How well do first-principles methods describe EuAg (Pnma)?

Volume
- calculated, HSE06 hybrid DFT: 31.39 Å³/atom
- calculated, DFT (PBE): 29.26 Å³/atom
- calculated, r2SCAN meta-GGA: 28.82 Å³/atom
- calculated, PET-OMat-S (machine-learned potential): 29.47 Å³/atom
- calculated, HSE12s: 32.19 Å³/atom
- calculated, DFT (PBEsol): 27.06 Å³/atom
- expt.: 29.95 Å³/atom (diffraction)